Formula & Symmetry & Case & Theory & Volume per atom [Å^3/atom] & lab value \\
\hline
YAuO$_{2}$ & P6$_{3}$/mmc & - & PET-OMAD-S (machine-learned potential) & 16.1 & - \\
InBPSb & R3m & (0001) in-plane biaxial strain of -1.5% & vdW-DF-C09 & 21.6 & - \\
aluminum antimonide & F$\bar{4}$3m & - & PET-OMAD-S (machine-learned potential) & 29.2 & volume 28.86 Å³/atom (diffraction) \\
tin & Cmce & - & PBEsol & 29.8 & Sn (I41/amd): volume 27.06 Å³/atom (298 K, diffraction) \\
RhPt$_{3}$ & Pm$\bar{3}$m & - & PET-OMAD-S (machine-learned potential) & 14.6 & - \\
half-Heusler TiCoSb & F-43m & at 4 GPa & PET-OMAD-S (machine-learned potential) & 16.0 & - \\
boron subphosphide & R$\bar{3}$m & (0001) in-plane biaxial strain of +2.4% & PBEsol & 9.0 & - \\
AgCuTi2 & P3m1 & - & PBEsol & 15.5 & - \\